[optB88-vdW] NbSiC2 (R3m), N substituting for C (next to 3 Nb and 1 Si), 1 in 14: density of states within about 0.4 eV of the Fermi level = 0.424 states/eV per atom
[DFT-LDA] R-manganese(IV) oxide(100) slab, 4.5 Å film (remark: not the ground state): mean distance to the nearest neighbour = 1.783 Å, distance between the film's outermost nuclei = 3.784 Å, shortest distance between two atoms = 1.782 Å
[r²SCAN] Ge3Si (R3m), Ga substituting for Ge (next to 1 Ge and 3 Si), 1 in 21 (remark: doubtful): substitution energy = 0.37 eV
[HSE] thorite (thorium(IV) silicate), (110) surface plane, 5.0 Å film: theoretical band gap = 5.35 eV
[GGA-PBEsol] Sr3Si6N2O12 (#147): volume = 12.7 Å³/atom
[GGA-PBEsol] W3NbTa2C5 (#1): volume = 11.4 Å³/atom
[GGA-PBEsol] AlGaNP (#156), Pb atom occupying a Ga lattice site (Pb_Ga), under +2% of biaxial strain in the (0001) plane (on the ordered crystal's own axes), 1 in 9: lattice constant a = 3.526 Å, lattice constant c = 5.838 Å, mean distance from the doped site to its nearest neighbour = 2.299 Å, change in volume per atom = 1.619 %
[DFT-LDA] stannous sulfide (#62) (remark: doubtful: it includes the strain energy of another functional's geometry): energy of formation = -0.56 eV/atom; vs experiment: formation enthalpy = -100 kJ/mol (298 K)
[PBE0@PBE] AlGa2P2As (#156): theoretical band gap = 2.61 eV
[rev-vdW-DF2] CrAlO2Cl2 (Pmm2), sheet, 1 layer (remark: doubtful): ionization energy = 5.94 eV
[rev-vdW-DF2] ordered W0.5Mo0.5O3 (#6), ultrathin sheet, 1 layer: cleavage energy = 0.30 J/m2
[r²SCAN] Sn4CuAu3 (#12): density of states within about 0.2 eV of the Fermi level = 0.308 states/eV per atom
[GGA-PBE] AlSc2Ga3N6(10-10) slab (#157), 14.8 Å film: theoretical smallest direct gap = 2.013 eV
[HSE] ordered Ga0.5Al0.5As0.5Sb0.5 (#156): theoretical band gap = 1.09 eV
[GGA-PBEsol] Cd2SnSe2Te (#156): theoretical band gap = 0.00 eV
[GGA-PBE] α-Al2O3 (R-3c), (0001) surface, 8.7 Å film: electron affinity = 1.84 eV; vs experiment: Al2O3 (phase not stated): electron affinity = 1.35 eV
[GGA-PBE] palladium(110) slab, 9.7 Å film: theoretical band gap = 0.00 eV; vs experiment: bulk Pd (Fm-3m): band gap = 0 eV (a metal, no gap)
[GGA-PBE] TaSiC2 (P3m1), N substituting for C (next to 3 Si and 1 Ta), 1 in 18: substitution energy = -1.04 eV
[GGA-PBEsol] Sn2GeSeTe2(11-20) slab (#156), 6.4 Å film: electron affinity = 4.22 eV
[GGA-PBEsol] Sn4Ni3Au (#10): lattice constant a = 5.129 Å, lattice constant b = 4.000 Å, lattice constant c = 7.026 Å, density = 9.770 g/cm³, mean distance to the nearest neighbour = 2.550 Å, β of the conventional cell = 90.83 °
[r²SCAN] TiHfPbSrO6 (#47): hole mass (harmonic mean over directions) = 0.507 m_e
[HSE] ordered LiBa0.5Sr0.5H3 (#123): theoretical widest gap near the Fermi level = 2.966 eV, theoretical gap between filled and empty levels = 2.966 eV
[GGA-PBEsol] copper, slab cut parallel to the (001) plane, about 14 Å thick, with Co for the outermost Cu (remark: doubtful): density of states within about 0.2 eV of the Fermi level = 0.756 states/eV per atom
[MEAM (force field)] NiCoFe(100) slab (#12), 6.0 Å film: surface energy = 1.84 J/m2
[DFT-LDA] tungsten(IV) sulfide (#194), ultrathin sheet, 3 layers: ionization energy = 5.37 eV; vs experiment: WS2 (R3m): ionisation energy = 5.74 eV (film, 1 layer)
[PBEsol+D3(BJ)] AlInCdO4(11-20) slab (#160), 8.4 Å film: ionization energy = 5.79 eV
[AM05] Cu8O2SeS (#216): volume = 16.5 Å³/atom
[GGA-PBE] VPt3 (Pm-3m): lattice constant a = 3.919 Å, density = 17.56 g/cm³, mean distance to the nearest neighbour = 2.771 Å, shortest distance between two atoms = 2.771 Å; vs experiment: a = 3.879 Å (diffraction)
[HSEsol] In4Ga4As4BiSb3 (#160): theoretical band gap = 0.15 eV
[GGA-PBEsol] NiCo3Si8 (#221): lattice constant a = 5.319 Å
[MACE-MPA-0+D3(BJ) (machine-learned potential)] ordered HfS0.5Se1.5 (#6): bulk modulus = 36 GPa
[LDA (VWN)] L12 Pd3Fe: net moment = 1.08 μB/atom; vs experiment: saturation moment per atom = 1.147 μB (experimental moment per unit cell)